According to PBE+D3, the (010) surface of InS (space group Pnnm) (10.7 Å film) (remark: doubtful: it includes the strain energy of another functional's geometry) has a surface energy γ of 0.90 J/m².

According to DFT-PBEsol, a neutral $\mathrm{V_{Hf}}$ center in face-centered cubic Hf (27-atom cell, chemical potentials of the pure elements) has a defect formation energy of 2.17 eV. As measured, Hf (α (hcp), P63/mmc) has a vacancy formation energy of 2.45 eV.

At the LAK level, a neutral $\mathrm{V_{Ir}}$ center in WRuIr$_2$O$_8$ (space group Cmmm, No. 65) (24-atom cell, chemical potentials of the pure elements) (remark: doubtful: it includes the strain energy of another functional's geometry) shows a defect formation energy of 2.08 eV.

According to DFT-r2SCAN, gamma-CuBr (space group F$\bar{4}$3m, No. 216) has an a of 5.656 angstrom, a density ρ of 5.265 g/cm³, an average nearest-neighbor distance of 2.449 angstrom and a shortest interatomic contact of 2.449 angstrom. When it is measured, a = 5.691 Å (sphalerite, 298 K) and the density is 5.26 g/cm³ (γ, X-ray density).

At the DFT-PBE level, NaLi5MnCl8 (space group Immm) (remark: doubtful) shows an electron band mass of 5.72 m_e.

At the DFT-r2SCAN level, LaCuOSe (space group P4/nmm) shows an a of 4.055 angstrom and a cell length c of 8.814 angstrom. As measured, it has a = 4.067, c = 8.797 Å (powder, X-ray diffraction).

At the HSE06@PBE level, LaYO3 (space group P3m1) shows a calculated E$_{gap}$ of 5.92 eV.

At the PET-MAD-S 1.6 (machine-learned potential) level, HfZr$_2$Ti$_3$N$_6$ (space group Cm, No. 8) shows a formation energy from the elements of -1.94 eV atom⁻¹.